{"formula": "Zr2Rh6B", "sg": "Fm-3m", "xc": "HISS", "near-Fermi-level density of states (DOS, window half-width ≈ 0.2 eV) [states/eV per atom]": 0.456}
{"formula": "Bi4SSeTe4", "sg": "Cm", "xc": "M06-2X", "calculated VBM–CBM gap [eV]": 3.47}
{"formula": "monoclinic YSc₂In₃Te₆ (yttrium scandium indium telluride)", "sg": "C2/m, no. 12", "xc": "mTASK", "calculated minimum direct band gap [eV]": 0.709}
{"formula": "monoclinic GeO₅ScY", "sg": "C2/c, no. 15", "xc": "MACE-MPA-0 (machine-learned potential)", "atomic volume [Å³ per atom]": 13.1}
{"formula": "trigonal TiSnPtSe₆ (titanium tin platinum selenide)", "sg": "P3m1, no. 156", "case": "+3.6% biaxial strain in the (0001) plane", "xc": "PBEsol", "near-Fermi-level density of states (DOS, window half-width ≈ 0.2 eV) [states/eV per atom]": 0.293}
{"formula": "rhombohedral KCoTe₂ (potassium cobalt telluride)", "sg": "R3m, no. 160", "xc": "PBEsol", "G_VRH [GPa]": 25.48, "polycrystalline Young's modulus (Hill) [GPa]": 64.50, "C11 [GPa]": 98.54, "C12 [GPa]": 34.80, "C13 [GPa]": 23.96, "C33 [GPa]": 63.46}
{"formula": "trigonal Ge₂Si", "sg": "P3m1, no. 156", "xc": "GW (G₀W₀@HSE06)", "calculated VBM–CBM gap [eV]": 1.10}
{"formula": "tetragonal Ba₂F₂GeTe₂", "sg": "P4̄m2, no. 115", "xc": "PET-MAD-S 1.6 (machine-learned potential)", "remark": "without LO-TO splitting", "maximum zone-center phonon frequency (no LO-TO splitting) [cm^-1]": 242}
{"formula": "rhombohedral Br₂HK", "sg": "R3̄m, no. 166", "case": "on the lattice of KHCl2", "xc": "DD-r²SCANH", "calculated minimum direct band gap [eV]": 7.782}
{"formula": "tetragonal Ni-Zn-Al compound Ni₄Zn₃Al", "sg": "I4/mmm, no. 139", "case": "on the lattice of Pt4Zn3Al", "xc": "r²SCAN", "mean NN distance [Å]": 2.645, "average Ni-site bond length (12 nearest neighbors) [Å]": 2.727}
{"formula": "Pd2Ag2Al", "sg": "I4/mmm", "case": "+1.5% shear strain between [100] and [001]", "xc": "r²SCAN", "lowest optical-branch frequency at the BZ center (negative for an imaginary mode) [cm^-1]": 79.88}
{"formula": "monoclinic MgZr₂N (magnesium zirconium nitride)", "sg": "C2/m, no. 12", "xc": "PBEsol", "unit-cell parameter a [Å]": 5.584, "b-axis lattice constant [Å]": 3.281, "length of lattice vector c [Å]": 7.975, "density [g/cm³]": 5.213, "mean NN distance [Å]": 2.468, "average bond length from Zr to its 3 closest atoms [Å]": 2.243}
{"formula": "wurtzite zinc telluride", "xc": "evGW0@r²SCAN", "calculated VBM–CBM gap [eV]": 2.68, "expt.": "ZnTe (P63mc): band gap 2.3 eV (nanostructure, micro-photoluminescence of single nanowires at room temperature)"}
{"formula": "tetragonal AsCa₂Cs₂P", "sg": "P4mm, no. 99", "xc": "mBEEF", "average electron effective mass [m_0]": 0.60}
{"formula": "BeSe", "sg": "P-3m1", "xc": "rVV10", "remark": "without LO-TO splitting", "maximum zone-center phonon frequency (no LO-TO splitting) [cm^-1]": 483, "expt.": "BeSe (F-43m): highest zone-centre phonon 501 cm⁻¹ (film, Raman scattering)"}
{"formula": "tetragonal Ag-Cu compound Ag₂Cu", "sg": "P4/nmm, no. 129", "xc": "EAM (force field)", "atomic volume [Å³ per atom]": 15.6}
{"formula": "rhombohedral RaSeSrTe", "sg": "R3m, no. 160", "xc": "PBEsol", "low-frequency dielectric constant": 12.7}
{"formula": "cubic Ta-Au compound TaAu", "sg": "Pm3̄m, no. 221", "case": "1 + 1 superlattice", "xc": "SCAN", "calculated VBM–CBM gap [eV]": 0.00}
{"formula": "orthorhombic C₃Ca₃Se", "sg": "Cmmm, no. 65", "case": "+1.5% uniaxial strain along [010]", "xc": "HSE06", "remark": "without LO-TO splitting", "maximum zone-center phonon frequency (no LO-TO splitting) [cm^-1]": 1667}
{"formula": "PbCd5Te2S4", "sg": "P1", "xc": "PET-OMAD-S (machine-learned potential)", "G_VRH [GPa]": 9.98, "polycrystalline Young's modulus (Hill) [GPa]": 27.85, "maximum zone-centre vibrational frequency of the computational cell [cm^-1]": 288.9, "alloy formation enthalpy from the R3 parent compounds PbCd₅S₆ and PbCd₅Te₆ [meV/atom]": 3.074, "Poisson's ratio (Hill)": 0.396, "polycrystalline longitudinal sound velocity [km/s]": 3.236}
{"formula": "Al2NP", "sg": "R3m", "case": "at 10 GPa", "xc": "r²SCAN0", "remark": "doubtful", "calculated VBM–CBM gap [eV]": 1.22}
{"formula": "cubic Ba₄As (barium arsenide)", "sg": "Pm3̄m, no. 221", "xc": "PBEsol", "remark": "without LO-TO splitting", "maximum zone-center phonon frequency (no LO-TO splitting) [cm^-1]": 118}
{"formula": "orthorhombic AsP₃Ra₂Zn₄", "sg": "Amm2, no. 38", "xc": "PET-MAD-S 1.6 (machine-learned potential)", "lowest optical-branch frequency at the BZ center (negative for an imaginary mode) [cm^-1]": 30.21}
{"formula": "tetragonal AgCdCuGeS₄", "sg": "I4̄, no. 82", "case": "on the lattice of AgCuCdSiS4", "xc": "mBJ", "calculated minimum direct band gap [eV]": 1.288}
{"formula": "orthorhombic Mo-Ni-Rh compound Mo₂NiRh", "sg": "Pmm2, no. 25", "xc": "vdW-DF2", "near-Fermi-level density of states (DOS, window half-width ≈ 0.2 eV) [states/eV per atom]": 0.781, "mean carrier speed at the Fermi energy [10⁵ m/s]": 4.025}
{"formula": "CdO", "sg": "R3m", "case": "-2% uniaxial strain along [0001]", "xc": "r²SCAN", "unit-cell parameter a [Å]": 3.645, "length of lattice vector c [Å]": 25.37, "density [g/cm³]": 6.577, "mean NN distance [Å]": 2.190, "distance from cadmium to the closest atom in its first coordination shell [Å]": 2.188, "longest Cd–neighbour distance in the first coordination sphere [Å]": 2.221, "expt.": "unstrained CdO (rock-salt, Fm-3m): density 8.15 g/cm³"}
{"formula": "cubic Al₂NOSc₆", "sg": "Fm3̄m, no. 225", "xc": "SCAN", "ΔHf [eV atom⁻¹]": -1.41}
{"formula": "SiP", "sg": "P-3m1", "case": "-0.5% biaxial strain in the (0001) plane", "xc": "rev-vdW-DF2", "strain-induced change in total energy [meV/atom]": 0.626, "mean in-plane normal stress in the tension-positive convention [GPa]": -0.940}
{"formula": "tetragonal La-Y-Ga compound La₂YGa", "sg": "P4/mmm, no. 123", "xc": "r²SCAN+SOC", "atomic volume [Å³ per atom]": 28.8}
{"formula": "TaAgInSn", "sg": "Pmmm", "xc": "r²SCAN", "near-Fermi-level density of states (DOS, window half-width ≈ 0.2 eV) [states/eV per atom]": 0.642, "mean carrier speed at the Fermi energy [10⁵ m/s]": 4.483, "ħω_p (directional average) [eV]": 5.505, "orientation-averaged ρλ product [10⁻¹⁶ Ω m²]": 10.79}
{"formula": "cubic Hf-Fe-Au compound HfFe₄Au", "sg": "F4̄3m, no. 216", "xc": "SCAN+rVV10", "atomic volume [Å³ per atom]": 13.4}
{"formula": "trigonal F₆NiPRb", "sg": "P3, no. 143", "xc": "PBEsol", "remark": "doubtful", "direction-averaged hole mass mh (harmonic mean) [m_0]": 7.301}